DFT results

At the MACE-MPA-0 (machine-learned potential) level, HfTa4C5 (tetratantalum hafnium pentacarbide) (Immm) (-0.5% strain applied along the [001] axis) shows an energy relative to the unstrained cell of 0.479 meV/atom and a uniaxial stress, positive in tension of -2.709 GPa.

According to GGA-PBE, GeTa (P63/mmc) (pressure 4 GPa, wurtzite (B4) input structure) has a volume of 21.6 Å³ per atom.

According to PET-OMat-S+D3(BJ) (machine-learned potential), ZrMo2O8 (zirconium molybdate) (P-3m1) (biaxially strained by +1.5% in the (0001) plane) has a volume of 16.2 Å³ per atom. Experiment gives unstrained ZrMo2O8 (C2/c) a volume of 13.00 Å³/atom (diffraction).

According to PBEsol+D3(BJ), a sheet of Ga2SSe (remark: doubtful) has an ionization energy of 5.79 eV.

According to LDA, As3Ga4P (Amm2) (biaxially strained by -3% in the (001) plane) has a hole mass (harmonic mean over directions) of 0.107 m_e.

According to r²SCAN, Mg3O9Sn2Zr (P-3m1) has a hole mass (harmonic mean over directions) of 1.697 m_e.

At the GGA-PBEsol level, Ge3Ni2Pt2Si (Pm) (biaxially strained by -1.5% in the (010) plane) shows a volume of 14.3 Å³ per atom.

At the GGA-PBEsol level, anatase-type tin dioxide (biaxially strained by +2.4% in the (001) plane) shows an energy relative to the unstrained cell of 10.64 meV/atom and a mean in-plane stress, positive in tension of 5.239 GPa.